Simulation summary

BLYP predicts that rhombohedral Ga₃Sc₃YN₇ in R3m, rhombohedral has a reciprocal of the direction-averaged inverse hole effective mass of 0.608 m_e.

DFT (PBE) predicts that tetragonal MoWO₆ in P4mm, tetragonal ((001) plane strained biaxially by -1.5%) has a length of lattice vector a of 5.251 Å, a c-axis length of 4.168 Å, a ρ_calc of 5.430 g cm⁻³, a ⟨dNN⟩ of 1.808 Å, a min. O–1NN distance of 1.708 Å and a longest O–X distance (X = first-shell neighbor) of 1.896 Å.

DFT-LDA gives rhombohedral Ag in R3̄m, rhombohedral (at 8 gigapascals) a calculated bandgap of 0.0 eV. In the lab, Ag (Fm-3m) at ambient pressure shows a band gap of 0 eV (a metal, no gap).

DFT (PBE) predicts that spinel Rh₂MnO₄ (shear strain of +4.5% between the [001] and [110] directions) has an E_strained − E_unstrained of 3.728 meV/atom and a τ_shear of 2.305 GPa.

DFT (PBE) gives tetragonal Co₈MoNb₂Cu in P4̄m2, tetragonal a ρ_calc of 9.145 g cm⁻³, a ⟨dNN⟩ of 2.476 Å, a length of lattice vector a of 4.712 Å, a c-axis length of 6.679 Å and a ⟨d⟩ from the Cu site to its 16 NNs of 2.787 Å.

r2SCAN meta-GGA gives monoclinic W₂InNaO₈ in P2, monoclinic a total energy minus that of the P2/c configuration in which 0% of pairs are unlike of 5.688 meV/atom.

r2SCAN meta-GGA predicts that monoclinic NbVO₄ in P2₁, monoclinic has a reciprocal of the direction-averaged inverse hole effective mass of 1.995 m_e and a max. atomic spin moment ms of 1.437 μB.

MACE-MPA-0+D3(BJ) (machine-learned potential) gives tetragonal SnZrSr₂O₆ in I4/m, tetragonal a cell volume per atom of 14 Å3/atom.

DFT (PBEsol) predicts that tetragonal Li₂HCl in P4/mbm, tetragonal has a calculated minimum direct band gap of 2.881 eV.

DFT (PBE) predicts that monoclinic HfSi₃O₈ in C2/m, monoclinic has a calculated bandgap of 3.5 eV.

DFT-LDA gives B3 BeS (+0.75% uniaxial strain parallel to [001]) a calculated minimum direct band gap of 5.439 eV.

SevenNet-l3i5 (machine-learned potential) predicts that monoclinic V₂HgCdO₇ in C2, monoclinic has a lowest ω_opt(Γ) (< 0 if imaginary) of 20.42 1/cm.

r2SCAN meta-GGA gives tetragonal Zr₂Nb₂N₃ in I4/mmm, tetragonal (+3.6% uniaxial strain parallel to [110]) a calculated bandgap of 0.0 eV.

AM05 gives hexagonal ZnTe in P6₂22, hexagonal a reciprocal of the direction-averaged inverse hole effective mass of 0.113 m_e. Experiment gives ZnTe (zincblende, F-43m) a hole mass of 0.6 m_e.

DFT (PBEsol) gives tetragonal SnPbF₂Br₂ in P4mm, tetragonal (at the lattice parameters of PbSnF₂Cl₂) a me* of 0.37 m_e.

DFT (PBEsol) predicts that trigonal Sn₃Ag₂Au₃Pt₄ in P3̄m1, trigonal has an E_f of -0.2 eV per atom.

MACE-MPA-0 (machine-learned potential) gives orthorhombic PtSi (+1% uniaxial strain parallel to [010]) a cell volume per atom of 15 Å3/atom. When unstrained PtSi (Pnma) is measured, the volume is 14.95 Å³/atom (diffraction).

r2SCAN meta-GGA predicts that λ-Fe₂W has a DOS within ~0.4 eV of EF of 0.839 states/eV per atom, a degree of spin polarisation around EF of -7.09 % and a max. atomic spin moment ms of 2.546 μB.

DFT (PBEsol) predicts that rhombohedral In₂Fe₃ in R3̄m, rhombohedral has a cell volume per atom of 15 Å3/atom.

DFT (PBEsol) gives orthorhombic TiZr₂HfO₈ in C222, orthorhombic ((001) plane strained biaxially by -3%, remaining dimensions unchanged) a ⟨dNN⟩ of 1.966 Å, a min. Ti–1NN distance of 1.919 Å and a longest Ti–X distance (X = first-shell neighbor) of 1.976 Å.

DFT (PBE) predicts that a nanosheet of VZr₂Se₆ has a net magnetic moment μ of 0.1 μB/atom.

DFT (PBE) predicts that GaAlP2 in P-4m2 (-0.75% uniaxial strain along [100]) has a c-axis length of 5.520 Å, a ρ_calc of 3.166 g cm⁻³, a ⟨dNN⟩ of 2.379 Å, a min. Ga–1NN distance of 2.383 Å and a longest Ga–X distance (X = first-shell neighbor) of 2.388 Å.

DFT-LDA predicts that tetragonal Pt₂Mn₅Re in P4/mmm, tetragonal ((001) plane strained biaxially by +1.5%) has a DOS within ~0.2 eV of EF of 0.832 states/eV per atom, a degree of spin polarisation around EF of -8.93 % and a max. atomic spin moment ms of 2.937 μB.

GFN1-xTB (tight binding) gives tetragonal Si₃C in P4̄m2, tetragonal a compression modulus of 129 GPa.

DFT-LDA predicts that trigonal Ge₂SbInTe₅ in P3m1, trigonal (remark: doubtful: it includes the strain energy of another functional's geometry) has an E_f of -0.1 eV per atom.

LDA+U predicts that CdMnTi2O6 in R3 (+1.5% biaxial strain in the (0001) plane, other dimensions held) has a max. atomic spin moment ms of 4.581 μB.

DFT (PBEsol) predicts that orthorhombic ScLuCsCAs in Pmm2, orthorhombic has a ρ_calc of 4.855 g cm⁻³ and a ⟨dNN⟩ of 2.599 Å.

DFT (PBEsol) predicts that fcc Pb has a cell volume per atom of 30 Å3/atom. In experiments on Pb (Fm-3m), the volume is 30.33 Å³/atom (diffraction).

DFT (PBEsol) predicts that trigonal SnSi₂CGe₂ in P3m1, trigonal has a G_VRH of 57.53 GPa, a VRH-averaged elastic modulus E of 142.2 GPa, a single-crystal elastic constant C11 of 172.6 GPa, a single-crystal elastic constant C12 of 53.45 GPa, a single-crystal elastic constant C13 of 37.91 GPa and a single-crystal elastic constant C33 of 203.5 GPa.

DFT (PBEsol) gives monoclinic Sn₂Ge₃SiN₈ in Cm, monoclinic a me* of 0.18 m_e.

MACE-MPA-0 (machine-learned potential) gives ReMoO6 in P4/mmm (remark: doubtful: the cells may differ in a second way, such as a distortion that only some of them made, so their differences needn't come from the stated change) an E − E(P4212 ordering) of 2.252 meV/atom.

DFT (PBE) predicts that rutile TiO2 in P42/mnm (+0.75% biaxial strain in the (001) plane) (remark: without LO-TO splitting) has a top zone-centre optical mode of 756 1/cm. In the lab, unstrained TiO2 (rutile, P42/mnm) shows a highest zone-centre phonon of 826 cm⁻¹ (single crystal, B2g mode).